Simulation summary

Task: estimate the DFT (r2SCAN) result for WPt (space group Amm2) (remark: without LO-TO splitting).
Answer: highest zone-center phonon frequency 189 cm⁻¹

Q: What does DFT (r2SCAN) give for CrB3 (space group R-3m) (on the lattice of WB3)?
A: The mean distance to the nearest neighbour is 1.867 Å and the mean distance from the Cr site to its 12 nearest neighbours is 2.333 Å.

Task: estimate the hybrid DFT (HSE06) result for PbHfO3 (space group Ima2).
Answer: computed band gap 3.32 eV
In experiments on PbHfO3 (perovskite, Pbam), the band gap is 3.4 eV (optical measurement).

Q: What does DFT (PBEsol) give for CsRbOsO2F4 (space group Cm) (biaxial ε∥ = -3%, (001) plane)?
A: The lowest optical phonon at the zone centre (negative if imaginary) is 50.16 cm⁻¹.

Task: estimate the DFT (r2SCAN) result for Pt2Ga2Al (space group P-3m1).
Answer: resistivity from phonons at 300 K (in the basal plane) 7.930 μΩ cm, resistivity from phonons at 300 K (along c) 12.26 μΩ cm, electron-phonon coupling constant λ 0.245 and electrons' mean free path at 300 K 19.15 nm

Task: estimate the DFT (PBEsol) result for Pb3Be2S5 (space group R-3m).
Answer: volume 19.5 Å³ per atom

Task: estimate the optB88-vdW result for VPbO2 (space group R-3m) (+2% uniaxial strain along [11-20], other dimensions held).
Answer: net magnetic moment 0.45 μB per atom

Q: What does TASK give for SiF4 (space group I-43m) (at 2 GPa)?
A: The computed smallest direct gap is 12.49 eV.

Task: estimate the DFT (r2SCAN) result for Mg3HgTe4 (space group P-43m) (8 GPa).
Answer: computed smallest direct gap 1.781 eV

Q: What does DFT (r2SCAN) give for KBaSb (space group P6_3/mmc)?
A: The mean electron effective mass is 0.32 electron masses.

Q: What does r2SCAN+rVV10 give for MgZnZr6O2 (space group Fm-3m)?
A: The volume is 17.6 Å³ per atom.

Task: estimate the DFT (PBEsol) result for LiMgGaO3 (space group Imm2).
Answer: mean electron effective mass 0.33 electron masses

Task: estimate the HSE06+D3(BJ) result for Pt3TeSSe4 (space group P3m1) (remark: doubtful: it relaxed to a cell whose proportions differ from the given one's by over 8%).
Answer: formation energy -0.46 eV per atom

Task: estimate the DFT (r2SCAN) result for Na3Ba2CaP2As (space group Amm2) (at the lattice parameters of Na3Ba2CaP2Sb).
Answer: mean distance to the nearest neighbour 3.087 Å and mean distance from the As site to its 9 nearest neighbours 3.139 Å

Q: What does r2SCAN+D3(BJ) give for BeS (space group P4/nmm) (at the lattice parameters of BeSe)?
A: The mean distance to the nearest neighbour is 2.152 Å and the mean distance from the S site to its 4 nearest neighbours is 2.152 Å.

Q: What does DFT (PBEsol) give for Mg4ZnO5 (space group I4/mmm) (+2.4% biaxial strain in the (001) plane)?
A: The lowest optical phonon at the zone centre (negative if imaginary) is 127.0 cm⁻¹, the mean lattice thermal conductivity at 300 K is 13.19 W/(m K), the lattice thermal conductivity across the c axis at 300 K is 13.66 W/(m K) and the mean lattice thermal conductivity at 300 K with a single isotope of each element is 13.50 W/(m K).